Compound; Symmetry; System; observed; Method; Theoretical bandgap [eV]
Mg2SnSiN4; No. 121; under uniaxial strain of -1.5% in the [100] direction; -; HSE06; 2.71
MgZn2O3; No. 156; -; MgZn2O3 (alloy, P63mc): band gap = 3.99 eV (film, optical transmission); HSE06; 2.98
Na2AgAsTe4; No. 82; -; -; DSH; 1.08
3R-niobium disulfide; No. 160; sheared by +3% between the [11-20] and [0001] axes; unstrained NbS2 (P63/mmc): band gap = 0 eV (a metal, no gap); r2SCAN+D3(BJ); 0.00
MgCO3; P321; +2% uniaxial strain along [0001]; -; HSE06; 6.86
BiAuTe2; No. 166; -; -; evGW@r2SCAN; 1.10
Sc2Au2CdCu; I4/mmm; -; -; HSE06; 0.00
TiNiGe; No. 62; biaxial ε_∥ = +1.5%, (001) plane; -; HISS; 0.00